{"formula": "gamma-gallium monoselenide", "case": "vanadium on the selenium site (site 2 of 2), 1 in 14", "xc": "DFT-HSE06", "remark": "doubtful", "calculated largest eigenvalue gap in the neighborhood of the Fermi level [eV]": 0.881, "measured": "undoped GaSe (R3m): band gap = 2.0 eV"}
{"formula": "AsSe2", "sg": "C2/m", "xc": "HSE06+D3(BJ)", "calculated largest eigenvalue gap in the neighborhood of the Fermi level [eV]": 1.085, "calculated HOMO-LUMO gap [eV]": 1.085}
{"formula": "ordered TiPtGe₀.₇₅Si₀.₂₅", "sg": "R3m, #160", "case": "silver on the platinum site (Ag(Pt)) (site 4 of 4), 1 in 12", "xc": "DFT-r2SCAN", "calculated largest eigenvalue gap in the neighborhood of the Fermi level [eV]": 0.975, "calculated HOMO-LUMO gap [eV]": 0.000}
{"formula": "stibnite Sb2S3", "sg": "Pnma", "case": "W substituting for Sb (5-fold site), 1 in 16", "xc": "DFT-HSE06", "remark": "doubtful", "calculated largest eigenvalue gap in the neighborhood of the Fermi level [eV]": 0.774, "measured": "undoped Sb2S3 (orthorhombic, Pnma): band gap = 1.7 eV (300 K)"}
{"formula": "MnGa₂S₂Se₂", "sg": "C2, #5", "case": "lead on the gallium site (Pb(Ga)) (site 1 of 2), 1 in 10", "xc": "DFT-HSE06", "calculated largest eigenvalue gap in the neighborhood of the Fermi level [eV]": 1.347, "calculated HOMO-LUMO gap [eV]": 0.913, "total spin moment ms of the cell [Bohr magnetons]": 24, "highest spin moment of any atom [Bohr magnetons]": 4.477}
{"formula": "Al₃BNP₃", "sg": "Cm, #8", "case": "sulfur on the nitrogen site (S(N)), 16.7% S", "xc": "DFT-HSE06", "calculated largest eigenvalue gap in the neighborhood of the Fermi level [eV]": 1.022, "calculated HOMO-LUMO gap [eV]": 0.000}
{"formula": "chalcopyrite copper gallium ditelluride", "sg": "I-42d, #122", "case": "selenium on the copper site (Se(Cu)), 1 in 16", "xc": "DFT-HSE06", "remark": "doubtful", "calculated largest eigenvalue gap in the neighborhood of the Fermi level [eV]": 0.688, "measured": "undoped CuGaTe2 (chalcopyrite, I-42d): band gap = 1.23 eV"}
{"formula": "CuC₂N₃ (copper(I) dicyanamide)", "sg": "Cmcm, #63", "case": "fluorine on the nitrogen site (F(N)) (next to 1 C), 4.17% F", "xc": "r2SCAN+D3(BJ)", "calculated largest eigenvalue gap in the neighborhood of the Fermi level [eV]": 2.268, "calculated HOMO-LUMO gap [eV]": 2.268}
{"formula": "ordered In₀.₅Ga₀.₂₅Al₀.₂₅As", "sg": "Pm, #6", "case": "phosphorus on the arsenic site (P(As)) (next to 1 Ga and 3 In), 1 in 16", "xc": "DD-r2SCANH", "calculated largest eigenvalue gap in the neighborhood of the Fermi level [eV]": 1.049, "calculated HOMO-LUMO gap [eV]": 1.049}
{"formula": "tavorite LiFeSO4F", "sg": "P-1", "case": "Te substituting for S, 1 in 4", "xc": "DFT-HSE06", "calculated largest eigenvalue gap in the neighborhood of the Fermi level [eV]": 1.173, "calculated HOMO-LUMO gap [eV]": 1.049, "total spin moment ms of the cell [Bohr magnetons]": 2, "highest spin moment of any atom [Bohr magnetons]": 4.058}
{"formula": "InRhF₆", "sg": "R-3, #148", "case": "ruthenium on the rhodium site (Ru(Rh)), 1 in 4", "xc": "DFT-r2SCAN", "calculated largest eigenvalue gap in the neighborhood of the Fermi level [eV]": 0.932, "calculated HOMO-LUMO gap [eV]": 0.932}
{"formula": "In₄Al₃P₄As₃", "sg": "Cm, #8", "case": "silicon on the arsenic site (Si(As)) (site 2 of 3), 1 in 9", "xc": "DFT-r2SCAN", "calculated largest eigenvalue gap in the neighborhood of the Fermi level [eV]": 0.976, "calculated HOMO-LUMO gap [eV]": 0.000}
{"formula": "KYGeS₄", "sg": "P2₁, #4", "xc": "TPSSh", "calculated largest eigenvalue gap in the neighborhood of the Fermi level [eV]": 3.302, "calculated HOMO-LUMO gap [eV]": 3.302, "measured": "band gap = 3.15 eV"}
{"formula": "NaScBi₂O₆", "sg": "R3, #146", "case": "tellurium on the bismuth site (Te(Bi)) (site 1 of 2), 25% Te", "xc": "SCAN", "remark": "doubtful", "calculated largest eigenvalue gap in the neighborhood of the Fermi level [eV]": 1.525, "calculated HOMO-LUMO gap [eV]": 0.249}
{"formula": "Sr₃HfGe₂O₉", "sg": "P-3m1, #164", "xc": "r2SCANh", "calculated largest eigenvalue gap in the neighborhood of the Fermi level [eV]": 4.152, "calculated HOMO-LUMO gap [eV]": 4.152}
{"formula": "HP-bismuth sesquioxide", "xc": "DFT-r2SCAN", "calculated largest eigenvalue gap in the neighborhood of the Fermi level [eV]": 2.107, "calculated HOMO-LUMO gap [eV]": 2.107, "measured": "Bi2O3 (phase not stated): band gap = 2.8 eV (n-type)"}
{"formula": "BaFe₂F₈", "sg": "C2, #5", "case": "chlorine on the fluorine site (Cl(F)) (site 2 of 4), 1 in 24", "xc": "DFT-HSE06", "calculated largest eigenvalue gap in the neighborhood of the Fermi level [eV]": 3.917, "calculated HOMO-LUMO gap [eV]": 3.917, "total spin moment ms of the cell [Bohr magnetons]": 0.000, "highest spin moment of any atom [Bohr magnetons]": 4.238}
{"formula": "Ga2AlAs3", "sg": "C2", "case": "Ge substituting for As (site 2 of 3), 1 in 24", "xc": "DFT-HSE06", "calculated largest eigenvalue gap in the neighborhood of the Fermi level [eV]": 1.548, "calculated HOMO-LUMO gap [eV]": 0.000}
{"formula": "SnPSe₃", "sg": "Pc, #7", "case": "tellurium on the selenium site (Te(Se)) (site 6 of 6), 8.33% Te", "xc": "mTASK", "remark": "doubtful: the cells may differ in a second way, such as a distortion that only some of them made, so their differences needn't come from the stated change", "calculated largest eigenvalue gap in the neighborhood of the Fermi level [eV]": 1.835, "calculated HOMO-LUMO gap [eV]": 1.835, "measured": "undoped SnPSe3 (Pc): band gap = 2.0 eV (77 K)"}
{"formula": "In₃Al₄As₄Sb₃", "sg": "Cm, #8", "case": "germanium on the aluminum site (Ge(Al)) (site 4 of 4), 1 in 12", "xc": "DFT-HSE06", "calculated largest eigenvalue gap in the neighborhood of the Fermi level [eV]": 0.232, "calculated HOMO-LUMO gap [eV]": 0.000}
{"formula": "NaHCN₂", "sg": "Pbcm, #57", "xc": "BLYP", "calculated largest eigenvalue gap in the neighborhood of the Fermi level [eV]": 4.142, "calculated HOMO-LUMO gap [eV]": 4.142}
{"formula": "ordered Cd₀.₅Zn₀.₅S₀.₃₇₅Se₀.₆₂₅", "sg": "P3m1, #156", "xc": "DFT-PBEsol", "calculated largest eigenvalue gap in the neighborhood of the Fermi level [eV]": 0.722, "calculated HOMO-LUMO gap [eV]": 0.722}
{"formula": "SrAlVO₅", "sg": "C2/c, #15", "xc": "DFT-HSE06", "calculated largest eigenvalue gap in the neighborhood of the Fermi level [eV]": 4.066, "calculated HOMO-LUMO gap [eV]": 4.066}
{"formula": "ordered Pb₂SnSe₂.₅Te₀.₅", "sg": "P3m1, #156", "case": "neutral lead vacancy defect (Vac(Pb)) (site 2 of 4), 36-atom cell", "xc": "DFT-r2SCAN", "calculated largest eigenvalue gap in the neighborhood of the Fermi level [eV]": 0.415, "calculated HOMO-LUMO gap [eV]": 0.000}
{"formula": "SrMgH4", "sg": "Cmc21", "case": "Sc substituting for Sr, 1 in 8", "xc": "M06-SX", "calculated largest eigenvalue gap in the neighborhood of the Fermi level [eV]": 2.882, "calculated HOMO-LUMO gap [eV]": 0.970, "total spin moment ms of the cell [Bohr magnetons]": 1, "highest spin moment of any atom [Bohr magnetons]": 0.454}
{"formula": "Ta₂Ru₃Si₂", "sg": "R3m, #160", "case": "nickel on the ruthenium site (Ni(Ru)) (site 1 of 3), 1 in 12", "xc": "DFT-HSE06", "calculated largest eigenvalue gap in the neighborhood of the Fermi level [eV]": 0.680, "calculated HOMO-LUMO gap [eV]": 0.000}
{"formula": "Zn₃Ga₂Sn₃N₈", "sg": "P-4, #81", "case": "carbon on the nitrogen site (C(N)) (next to 1 Ga, 2 Sn and 1 Zn), 6.25% C", "xc": "DFT-r2SCAN", "calculated largest eigenvalue gap in the neighborhood of the Fermi level [eV]": 0.533, "calculated HOMO-LUMO gap [eV]": 0.000}
{"formula": "ZrSiO₄ (zirconium(IV) silicate)", "sg": "I4₁/amd, #141", "case": "antimony on the zirconium site (Sb(Zr)), 1 in 8", "xc": "DFT-PBEsol", "calculated largest eigenvalue gap in the neighborhood of the Fermi level [eV]": 2.562, "calculated HOMO-LUMO gap [eV]": 0.185, "measured": "undoped ZrSiO4 (I41/amd): band gap = 7.1 eV (estimate from synchrotron-excited luminescence spectra)"}
{"formula": "Sn₃O₄ (tritin tetraoxide)", "sg": "P2₁/c, #14", "case": "hafnium on the tin site (Hf(Sn)) (6-fold site), 1 in 12", "xc": "DFT-HSE06", "calculated largest eigenvalue gap in the neighborhood of the Fermi level [eV]": 2.532, "calculated HOMO-LUMO gap [eV]": 2.532, "measured": "Sn3O4 (P21/c): band gap = 2.46 eV (powder, nanostructure, UV-vis diffuse reflectance)"}
{"formula": "Sc₂GeO₅", "sg": "C2/c, #15", "case": "neutral scandium vacancy defect (Vac(Sc)) (site 3 of 3), 48-atom cell", "xc": "HISS", "remark": "doubtful", "calculated largest eigenvalue gap in the neighborhood of the Fermi level [eV]": 3.353}
{"formula": "Cd4Hg2Se3Te3", "sg": "P3m1", "case": "Ag substituting for Hg (next to 1 Se and 3 Te), 1 in 6", "xc": "DFT-HSE06", "calculated largest eigenvalue gap in the neighborhood of the Fermi level [eV]": 0.384, "calculated HOMO-LUMO gap [eV]": 0.000}
{"formula": "BaCuAsS₄", "sg": "I-4, #82", "case": "selenium on the sulfur site (Se(S)), 3.12% Se", "xc": "DFT-HSE06", "remark": "doubtful: the cell isn't fully relaxed", "calculated largest eigenvalue gap in the neighborhood of the Fermi level [eV]": 2.390, "calculated HOMO-LUMO gap [eV]": 2.390}